Simulation summary

| Compound | Symmetry | Case | Method | Remark | Result | experiment |
|---|---|---|---|---|---|---|
| T2-Mo5B2Si | - | pressure: 2.5 GPa | r²SCAN | - | change in volume -0.870 % | - |
| γ-Ni | - | -1% biaxial strain parallel to (111) | GGA-PBEsol | - | volume 10.2 Å³/atom | unstrained Ni (Fm-3m): volume = 10.94 Å³/atom (293 K, diffraction) |
| rhombohedral Ag2Cu2Al | R3m, rhombohedral | ε_[0001] = +1.2%, uniaxial | BLYP | doubtful: the k-mesh, or the interpolation on it, may be too coarse | density of states within about 0.2 eV of the Fermi level 0.286 states/eV per atom | - |
| Bi2Se2Te | - | sheet, -1.5% biaxial strain in its plane | PET-OMat-S (machine-learned potential) | - | energy relative to the unstrained cell 2.996 meV/atom; mean in-plane stress, positive in tension -1.108 N/m | - |
| tetragonal ScPO4 | I-4, tetragonal | +0.8% biaxial strain parallel to (001) | GGA-PBE | without LO-TO splitting | highest zone-center phonon 1056 cm-1 | - |
| monoclinic Pt3NiGeSi3 | Pm, monoclinic | - | LDA | - | calculated band gap 0.00 eV | - |
| tetragonal ScInN2 | P4/mmm, tetragonal | ε_[100] = -0.5%, uniaxial | GGA-PBEsol | without LO-TO splitting | highest zone-center phonon 505 cm-1 | - |
| orthorhombic NbW2MoSe8 | Pmm2, orthorhombic | ε_[001] = -2.4%, uniaxial | PBE+D3(BJ) | doubtful: the average over energy may be far from the value at the Fermi level itself, and can even change the other way | density of states within about 0.4 eV of the Fermi level 0.273 states/eV per atom | - |
| Mg2CuCd | Fm-3m | - | SevenNet-0 (machine-learned potential) | without LO-TO splitting | highest zone-center phonon 208 cm-1 | - |
| HfNi2Si2 | I4/mmm | - | r²SCAN+rVV10 | - | volume 13.2 Å³/atom | - |
| HfTi2V2N5 | R-3m | - | r²SCAN | - | volume 9.6 Å³/atom | - |
| hexagonal AgAl | P-6m2, hexagonal | - | MACE-MPA-0 (machine-learned potential) | - | formation energy -0.05 eV/atom | - |